First-principles data

thiospinel CuRh2S4 by r2SCAN -> average volume per atom 16.8 Å^3/atom [measured: volume = 16.76 Å³/atom (diffraction)]
CrB-type tantalum monoboride by r2SCAN -> average volume per atom 11.2 Å^3/atom [measured: volume = 11.21 Å³/atom (diffraction)]
monoclinic In3AlN4H2Cl2 (space group P21/m, no. 11) by HSE06+D3 -> average volume per atom 13.8 Å^3/atom
monoclinic Re25Co3B12 (space group Pm, no. 6) by r2SCAN -> average volume per atom 11.6 Å^3/atom
hexagonal Ti5HgB8 (space group P-6m2, no. 187) by r2SCAN -> average volume per atom 10.0 Å^3/atom
monoclinic TiV2O7 (space group C2/m, no. 12) by r2SCAN -> average volume per atom 11.9 Å^3/atom
hexagonal Fe4GeAs (space group P-62m, no. 189) by r2SCAN -> average volume per atom 15.9 Å^3/atom
Mg2Ga2Se3S2 (space group P-3m1) by HSE06+D3 -> average volume per atom 21.2 Å^3/atom
tetragonal Ti3Ta2Re4Pd (space group P4/mmm, no. 123) by r2SCAN -> average volume per atom 15.6 Å^3/atom
orthorhombic Cs2LiAlAs2 (space group Pmmn, no. 59) by r2SCAN+rVV10 -> average volume per atom 31.3 Å^3/atom
orthorhombic RbNaTiGeO5 (space group Aem2, no. 39) by r2SCAN -> average volume per atom 14.8 Å^3/atom
cubic MnCoRhSb (space group F-43m, no. 216) by r2SCAN -> average volume per atom 14.7 Å^3/atom
tetragonal HfSiAs (space group I4/mmm, no. 139) by r2SCAN -> average volume per atom 17.7 Å^3/atom
monoclinic Pd4AsS7 (space group P21, no. 4) by r2SCAN -> average volume per atom 18.9 Å^3/atom
monoclinic KHf20HTe8 (space group Pm, no. 6) by r2SCAN+rVV10 -> average volume per atom 25.9 Å^3/atom
tetragonal Y4Se5 (space group I4/m, no. 87) by r2SCAN -> average volume per atom 26.1 Å^3/atom
LuScAl2O6 (space group Pmc21) by r2SCAN -> average volume per atom 9.6 Å^3/atom
rhombohedral Ti4GeN3 (space group R-3m, no. 166) by PBEsol -> average volume per atom 11.0 Å^3/atom
orthorhombic BaSrI4 (space group P212121, no. 19) by r2SCAN+rVV10 -> average volume per atom 43.5 Å^3/atom
orthorhombic barium orthosilicate by r2SCAN -> average volume per atom 16.0 Å^3/atom [measured: volume = 15.84 Å³/atom (diffraction)]
Ba8Sr7Ca8GdTaMo7O48 (space group P1) by r2SCAN -> average volume per atom 14.3 Å^3/atom
monoclinic K3AlO3 (space group C2/m, no. 12) by r2SCAN -> average volume per atom 17.2 Å^3/atom
MgNi2As2 (space group I4/mmm) by r2SCAN -> average volume per atom 15.4 Å^3/atom
dolomite-type MgSn(BO3)2 by HSE06 -> average volume per atom 9.6 Å^3/atom [measured: volume = 9.55 Å³/atom (diffraction)]